compound	space group	case	method	remark	result	lab value
tetragonal U2RhC2	I4/mmm	-	PBEsol+SOC	doubtful	near-Fermi-level density of states (DOS, window half-width ≈ 0.2 eV) 2.089 states/eV per atom; maximum atom-resolved spin moment 0.438 μ_B; largest absolute orbital contribution to an atom's magnetic moment 0.401 μ_B	-
NiSi	C2/m	-	PET-OMAD-S (machine-learned potential)	-	volume 12 Å³/atom	NiSi (Pnma): volume = 12.15 Å³/atom (diffraction)
SrBi2O4	C2/m	-1% biaxial strain in the (100) plane	r2SCAN+D3(BJ)	-	theoretical smallest valence-to-conduction band gap at the same k-point 3.184 eV	-
AgF2H	R-3m	+1% biaxial strain in the (0001) plane	HSE06	-	theoretical band gap E_g 3.5 eV	-
BaPd2As2	C2/m	at 3 GPa	r2SCAN	-	ΔH relative to I4/mmm -22.66 meV atom⁻¹	-
tetragonal YPd6Sb	P4/mmm	-	OFR2	-	near-Fermi-level density of states (DOS, window half-width ≈ 0.2 eV) 0.417 states/eV per atom	-
rhombohedral Sc4Ir2Zn	R-3m	-	PBEsol	-	near-Fermi-level density of states (DOS, window half-width ≈ 0.2 eV) 0.703 states/eV per atom	-
cubic PtIr3Al4	Im-3m	-	HSE06	-	theoretical band gap E_g 0.0 eV	-
cubic MgSn	Pm-3m	-	HSE06	-	volume 24 Å³/atom	-
palladosilicide (dipalladium silicide)	-	-	r2SCAN+rVV10	-	volume 14 Å³/atom	volume = 13.94 Å³/atom (diffraction)
InAsSTe2	Imm2	on the lattice of InSbSTe2	PBEsol	-	average nearest-neighbor distance ⟨d_NN⟩ 2.813 Å; average of the 6 shortest interatomic distances from the As site 2.901 Å	-
hexagonal TiZnIn	P63/mmc	-	MACE-MPA-0 (machine-learned potential)	-	lowest optical phonon frequency at Γ (imaginary shown as negative) 48.12 cm^-1	-
monoclinic Ca4FeNi2C5	C2/m	+3% biaxial strain parallel to (001)	PBEsol	not the ground state	volume 16 Å³/atom	-
monoclinic Bi2ScS4I	C2/m	-	BLYP	doubtful: it includes the strain energy of another functional's geometry	formation energy per atom -0.8 eV atom⁻¹	-
trigonal InGa3Al4N8	P3m1	-	GLLB-SC	-	theoretical band gap E_g 2.6 eV	-
trigonal Rh4NiCu5	P3m1	+1% biaxial strain parallel to (0001)	PBEsol	-	volume 13 Å³/atom	-
NbSn	I4/mmm	-	PET-OMat-S (machine-learned potential)	-	formation energy per atom 0.0 eV atom⁻¹	-
monoclinic TaSn2PtS8	P2/m	-0.5% biaxial strain parallel to (001)	r2SCAN+rVV10	-	energy difference ΔE with respect to the unstrained lattice 0.560 meV atom⁻¹; mean in-plane normal stress in the tension-positive convention -0.858 GPa	-
NaYO2	I41/amd	-	QSGW	-	theoretical smallest valence-to-conduction band gap at the same k-point 7.737 eV	-
rhombohedral AlCo3	R-3m	-	SevenNet-l3i5 (machine-learned potential)	-	volume 11 Å³/atom	-
ZnWO4	C2	-	WC	doubtful: it includes the strain energy of another functional's geometry	energy relative to the ordered P2/c structure 152.7 meV atom⁻¹	-
hexagonal Ta6CuP2	P-62m	-	PET-MAD-S 1.6 (machine-learned potential)	doubtful: the cell is unstable against strain in DFT	Hill shear modulus 95.67 GPa; Young's modulus (Voigt–Reuss–Hill average) 248.6 GPa; elastic tensor component C11 342.9 GPa; elastic tensor component C12 163.3 GPa; elastic tensor component C13 137.9 GPa; elastic tensor component C33 300.4 GPa	-
tetragonal Ni5CdP	P4/mmm	-	PBEsol	-	bulk modulus B_0 189 GPa	-
trigonal Ta2CrGe3C6	P3m1	in the unit cell of Ta2TiGe3C6	PBEsol+SOC	-	magnetic moment 0.2 μB per atom	-
Lu2TaNbO8	P-1	-	r2SCAN	-	unit-cell parameter a 5.065 Å; b 5.385 Å; lattice parameter c 10.51 Å; crystallographic density D_x 8.756 g/cm3; average nearest-neighbor distance ⟨d_NN⟩ 1.966 Å	-
CuAu-type copper indium disulfide	-	-	r2SCAN	-	strong-absorption edge at α = 10 × 10⁴ cm⁻¹ 1.932 eV; spectral reflectance at 589 nm 26.16 %; index of refraction at 589 nm 2.924; optical extinction coefficient at a wavelength of 589 nm 0.664; index of refraction at 193 nm 2.122; optical extinction coefficient at a wavelength of 193 nm 2.013	CuInS2 (chalcopyrite, I-42d): refractive index = 2.6
monoclinic Hf3Si5Ge	C2	-	HSE12	-	volume 16 Å³/atom	-
orthorhombic FePt3Ni2	Cmmm	-	PBEsol+DMFT	-	theoretical band gap E_g 0.0 eV	-
orthorhombic CdZnSe2	Amm2	-	OFR2	-	near-Fermi-level density of states (DOS, window half-width ≈ 0.2 eV) 0.120 states/eV per atom	-
tetragonal SrSc2S4	I422	-	MVS	-	hole eff. mass (directional harmonic avg.) 1.165 m_e	-
monoclinic In3Ga4AlAs8	Pm	-	LDA	-	volume 24 Å³/atom	-
Ir2GaB	Cmcm	-	r2SCAN	-	formation energy per atom -0.3 eV atom⁻¹	-